Simulation summary

With MACE-MPA-0 (machine-learned potential), we obtain for Ga₂NiLa (Cmmm, no. 65) (+0.75% biaxial strain in the (001) plane) a strain energy per atom of 1.151 meV per atom and a mean in-plane stress (negative in compression) of 1.204 GPa. Calculations on V₃Ag₂S₆Te (P6̄2m, no. 189) (+1.2% uniaxial strain along [1-100]) with r²SCAN yield an atomic volume of 18 Å³ per atom. As measured, unstrained V3Ag2S6Te (P-62m) has a volume of 17.74 Å³/atom (293 K, diffraction).